DFT results

tetragonal PdCo4Se8 in I-4m2, no. 119, neutral Se-on-Co antisite (SeCo), periodic cell with 26 atoms
functional: DFT (r2SCAN)
density of states within about 0.4 eV of the Fermi level: 0.504 states/eV per atom

monoclinic ordered Sn0.5Ge0.25Si0.25(010) in Pm, no. 6, slab thickness 14.8 Å, H-passivated
functional: DFT (r2SCAN)
surface energy relative to the bulk and H2 molecules: 0.253 J/m²

ReB2-type ruthenium diboride(11-20), film thickness 8.7 Å
functional: DFT-PBEsol
calculated band gap: 0.0 eV
measured: bulk RuB2 (orthorhombic layered, puckered boron honeycomb, Pmmn): band gap = 0 eV (metallic, no gap)

orthorhombic PbCaGeO4 in Fdd2, no. 43
functional: DFT (r2SCAN)
hole mass (harmonic mean over directions): 1.460 m_e
highest zone-centre vibration of the computed cell: 754.0 cm⁻¹

rhombohedral GaNi2La in R-3m, no. 166, Fe substitutional on Ni (FeNi), site fraction 1/16
functional: hybrid DFT (HSE06)
substitution energy: 2.5 eV

monoclinic TiHf2C2(010) in C2/m, no. 12, film thickness 9.2 Å
functional: vdW-DF3-opt1
density of states within about 0.2 eV of the Fermi level: 0.400 states/eV per atom

trigonal SnAlBaH(11-20) in P3m1, no. 156, film thickness 11.4 Å
functional: DFT (r2SCAN)
ionization potential: 3.9 eV

chalcopyrite CuBSe2, Cr substitutional on Cu (CrCu), site fraction 1/8
functional: DFT (r2SCAN)
lattice constant a: 5.335 Å
lattice constant c: 9.634 Å
mean distance from the doped site to its 4 nearest neighbours: 2.472 Å
change in volume per atom: 1.321 %

orthorhombic CuCaO2 in Cmmm, no. 65, neutral Cu vacancy (VCu) (4-fold site), 32-site supercell, all Δμ = 0 relative to the elemental phases
functional: BEEF-vdW
remark: doubtful: it includes the strain energy of another functional's geometry
formation energy: 0.6 eV

L12 Ni3Fe in Pm-3m, Mo substituting for Fe, 25% Mo
functional: DFT (LDA)
density of states within about 0.4 eV of the Fermi level: 1.039 states/eV per atom
spin polarisation near the Fermi level: -46.78 %
net spin moment of the cell: 13.67 μB
largest spin moment on one atom: 2.885 μB

Rh5Sn in Cmmm, (010) surface, 5.8 Å film
functional: N12
work function: 4.6 eV

triclinic ordered AgZnAl0.25Ga0.75Te3 in P1, no. 1
functional: DFT (r2SCAN)
mean electron effective mass: 0.10 electron masses

monoclinic ordered PbCdS1.5Te0.5(010) in Cm, no. 8, film thickness 6.1 Å
functional: DFT-PBEsol
electron affinity: 3.4 eV

tetragonal Co2Cr2V3Ta in I4mm, no. 107
functional: DFT-PBEsol
Poisson's ratio (Hill average): 0.359
longitudinal speed of sound in a polycrystal: 5.871 km/s
transverse speed of sound in a polycrystal: 2.751 km/s
elastic Debye temperature: 399.0 K

triclinic FeLiO3 in P1, no. 1, Co substitutional on Fe (CoFe) (site 2 of 2), site fraction 1/6
functional: DFT (r2SCAN)
remark: not the ground state
lattice constant a: 4.770 Å
lattice constant b: 4.789 Å
lattice constant c: 5.098 Å
mean distance from the doped site to its 6 nearest neighbours: 1.833 Å
change in volume per atom: -0.095 %

Ni2AuSn2Sb2 in R-3m, (10-11) surface, 11.0 Å film
functional: SG4
density of states within about 0.2 eV of the Fermi level: 0.550 states/eV per atom

triclinic ordered Ba0.5Sr0.5CuO2 in P-1, no. 2
functional: DFT-PBEsol
formation energy: -1.8 eV per atom

orthorhombic Ge2Si2C in Imm2, no. 44, Al substitutional on Si (AlSi) (site 1 of 4), site fraction 1/20
functional: DFT (r2SCAN)
substitution energy: 0.5 eV

trigonal VCdCsCl6 in P312, no. 149, neutral interstitial H (H_i), 27-site supercell, all Δμ = 0 relative to the elemental phases
functional: r2SCAN+D3(BJ)
remark: doubtful: the cells may be in different spin or electronic states, so their differences needn't come from the stated change
formation energy: 0.2 eV

orthorhombic sodium niobate in Pmc21, no. 26, neutral O vacancy (VO) (site 1 of 4), 40-site supercell, all Δμ = 0 relative to the elemental phases
functional: DFT-PBEsol
remark: doubtful: a label or description may not fit the structure that was computed
formation energy: 5.1 eV

rhombohedral strontium nitride hydride in R-3m, no. 166
functional: HISS
calculated smallest direct gap: 3.144 eV

rhombohedral ordered ScHf0.75Zr0.25N2 in R-3m, no. 166, neutral Sc vacancy (VSc) (site 2 of 2), periodic cell with 32 atoms
functional: hybrid DFT (HSE06)
density of states within about 0.4 eV of the Fermi level: 0.157 states/eV per atom

ordered Hf0.5Zr0.5STe, neutral S vacancy (VS) in a sheet, 36-site supercell, all Δμ = 0 relative to the elemental phases
functional: hybrid DFT (HSE06)
remark: doubtful: it includes the strain energy of another functional's geometry
formation energy: 3.0 eV

trigonal Mo3NbSe6Te2 in P3m1, no. 156, I substitutional on Te (ITe) (site 1 of 2), site fraction 1/8
functional: r2SCAN-L
remark: doubtful: it includes the strain energy of another functional's geometry
substitution energy: 1.0 eV